First-principles data

Crystal, Space group, Case, Theory, Result, expt.
BiNbSe4, P2/m, +4.5% biaxial strain in the (100) plane, PBE+D3(BJ), lattice constant a 5.579 Å; lattice constant b 3.890 Å; lattice constant c 7.265 Å; density 6.513 g/cm³; mean distance to the nearest neighbour 2.666 Å; shortest distance from Nb to its first shell of neighbours 2.586 Å, -
CaCu5-type lanthanum pentanickel, -, (0001) plane strained biaxially by +1%, PBEsol, lattice constant a 4.963 Å; lattice constant c 3.889 Å; density 8.653 g/cm³; mean distance to the nearest neighbour 2.490 Å; shortest distance from La to its first shell of neighbours 2.866 Å; longest distance from La to its first shell of neighbours 3.153 Å, "unstrained LaNi5 (CaCu5 type, P6/mmm): a = 5.016, c = 3.982 Å, density 8.27 g/cm³ (calculated from unit cell)"
LuMgO4Sc, Aem2, external pressure of 6 GPa, PBE, lattice constant a 5.395 Å; density 6.388 g/cm³; mean distance to the nearest neighbour 1.986 Å, -
Cl3Ni3P3Te, R3, -0.8% uniaxial strain parallel to [0001], PBE+D3(BJ), lattice constant a 5.830 Å; lattice constant c 19.93 Å; density 4.272 g/cm³; mean distance to the nearest neighbour 2.255 Å; shortest distance from Ni to its first shell of neighbours 2.121 Å; longest distance from Ni to its first shell of neighbours 2.413 Å, -
AlGaIn2O6, P-6m2, external pressure of 6 GPa, PBE, lattice constant a 3.294 Å; lattice constant c 11.99 Å; density 6.223 g/cm³; mean distance to the nearest neighbour 1.963 Å; shortest distance from O to its first shell of neighbours 1.867 Å; longest distance from O to its first shell of neighbours 2.185 Å, -
potassium nitrate phase IV, Pnma, (001) plane strained biaxially by +2%, LDA, lattice constant a 5.998 Å; lattice constant b 5.368 Å; lattice constant c 8.746 Å; density 2.385 g/cm³; mean distance to the nearest neighbour 1.541 Å; shortest distance from O to its first shell of neighbours 1.250 Å, "KNO3 (Pnma): a = 6.431, b = 5.414, c = 9.166 Å (298 K, diffraction, on the paper's own axes); unstrained KNO3 (saltpeter, Pnma): density 2.11 g/cm³ (283.8 K)"
CLYC (CLYC), -, -, r2SCAN, lattice constant a 10.49 Å; density 3.302 g/cm³; mean distance to the nearest neighbour 2.834 Å; shortest distance from Y to its first shell of neighbours 2.634 Å; longest distance from Y to its first shell of neighbours 2.634 Å, "a = 10.479 Å (elpasolite (cubic K2NaAlF6 type), powder X-ray diffraction), density 3.31 g/cm³"
O4TiV, Cmmm, (100) plane strained biaxially by -0.8%, PBEsol, lattice constant a 6.459 Å; lattice constant b 6.449 Å; lattice constant c 2.852 Å; density 4.552 g/cm³; mean distance to the nearest neighbour 1.911 Å; shortest distance from O to its first shell of neighbours 1.896 Å, -
B5Mn3Pd9, P-62m, -, PBE, lattice constant a 9.024 Å; lattice constant c 3.048 Å, -
Eu2Ni12SiP6, P-6, -, PBE+U, lattice constant a 9.143 Å; lattice constant c 3.708 Å, -
GaN4Y3, P3m1, external pressure of 8 GPa, PBE, lattice constant a 3.815 Å; lattice constant c 9.719 Å; density 5.320 g/cm³; mean distance to the nearest neighbour 2.164 Å, -
FeMn7Ni8, Fmmm, -1% uniaxial strain parallel to [100], PBE, lattice constant a 5.611 Å; lattice constant b 11.33 Å; lattice constant c 12.40 Å; density 7.667 g/cm³; mean distance to the nearest neighbour 2.512 Å; shortest distance from Ni to its first shell of neighbours 2.504 Å, -
CuFeO6Sr2, Fm-3m, -1.2% uniaxial strain parallel to [111], PBEsol, lattice constant a 7.600 Å; density 5.912 g/cm³; mean distance to the nearest neighbour 2.026 Å; shortest distance from Sr to its first shell of neighbours 2.669 Å; longest distance from Sr to its first shell of neighbours 2.701 Å, -
Sn3Pb3Si2, Pmm2, at 0.5 GPa, PBEsol, lattice constant a 4.392 Å; lattice constant b 4.488 Å; lattice constant c 13.16 Å; density 6.617 g/cm³; mean distance to the nearest neighbour 2.726 Å; shortest distance from Pb to its first shell of neighbours 2.698 Å, -
NbPdS6Ta, Cm, +0.75% uniaxial strain parallel to [010], PBE+D3(BJ), lattice constant a 11.54 Å; lattice constant b 3.264 Å; lattice constant c 9.809 Å; density 5.670 g/cm³; mean distance to the nearest neighbour 2.400 Å; shortest distance from Ta to its first shell of neighbours 2.476 Å, -
Sc7Cl10, C2/m, -, PBEsol, lattice constant a 18.79 Å; lattice constant b 3.498 Å; lattice constant c 12.20 Å; density 2.772 g/cm³; mean distance to the nearest neighbour 2.504 Å; β of the conventional cell 91.95 °, "a = 18.62, b = 3.537, c = 12.25 Å (single crystal, single-crystal X-ray diffraction, on the paper's own axes)"
La2O6PbSn, R-3, -1.2% uniaxial strain parallel to [11-20], PBE, lattice constant a 6.231 Å; lattice constant c 14.87 Å; density 7.039 g/cm³; mean distance to the nearest neighbour 2.200 Å; shortest distance from La to its first shell of neighbours 2.349 Å; longest distance from La to its first shell of neighbours 2.621 Å, -
C49-titanium disilicide, -, -1.5% uniaxial strain parallel to [010], PBEsol, lattice constant a 3.529 Å; lattice constant b 13.15 Å; lattice constant c 3.563 Å; density 4.181 g/cm³; mean distance to the nearest neighbour 2.488 Å; shortest distance from Si to its first shell of neighbours 2.393 Å, "TiSi2 (Cmcm): a = 3.55, b = 13.49, c = 3.55 Å (film, X-ray diffraction, on the paper's own axes); unstrained TiSi2 (C49, Cmcm): density 3.9 g/cm³"
Al5Ga3Sr2, P2, -, PBEsol, lattice constant a 6.212 Å; lattice constant b 6.230 Å; lattice constant c 6.306 Å; density 4.036 g/cm³; mean distance to the nearest neighbour 2.744 Å; β of the conventional cell 118.9 °, -
AgCLiO3, P2_1, ordered P21 structure with 67% unlike-atom pairs, PBEsol, lattice constant a 3.138 Å; lattice constant b 9.042 Å; lattice constant c 4.846 Å; density 4.290 g/cm³; mean distance to the nearest neighbour 1.537 Å, -
L10 FePt, -, external pressure of 3 GPa, PBEsol, lattice constant a 3.158 Å; lattice constant c 2.686 Å; density 15.56 g/cm³; mean distance to the nearest neighbour 2.606 Å; shortest distance from Fe to its first shell of neighbours 2.606 Å; longest distance from Fe to its first shell of neighbours 2.686 Å, "FePt (CuAu type (L1_0), P4/mmm) at ambient pressure: a = 2.719, c = 3.722 Å (primitive tetragonal cell, c/a = 1.369); FePt (tetraferroplatinum, tetragonal, P4/mmm) at ambient pressure: density 15.16 g/cm³"
Na3Nb2O9Ta, P-3m1, (0001) plane strained biaxially by +3%, PBE, lattice constant a 5.787 Å; lattice constant c 6.699 Å; density 4.955 g/cm³; mean distance to the nearest neighbour 2.163 Å; shortest distance from O to its first shell of neighbours 2.007 Å; longest distance from O to its first shell of neighbours 2.013 Å, -
Si2TaTi, R-3m, (0001) plane strained biaxially by -1%, PBE, lattice constant a 3.566 Å; lattice constant c 18.15 Å; density 7.102 g/cm³; mean distance to the nearest neighbour 2.545 Å; shortest distance from Ta to its first shell of neighbours 2.575 Å; longest distance from Ta to its first shell of neighbours 2.575 Å, -
Sc2Se2Te, R3m, (0001) plane strained biaxially by -0.5%, PBE+D3(BJ), lattice constant a 3.861 Å; lattice constant c 28.45 Å; density 5.093 g/cm³; mean distance to the nearest neighbour 2.723 Å; shortest distance from Te to its first shell of neighbours 2.797 Å; longest distance from Te to its first shell of neighbours 2.797 Å, -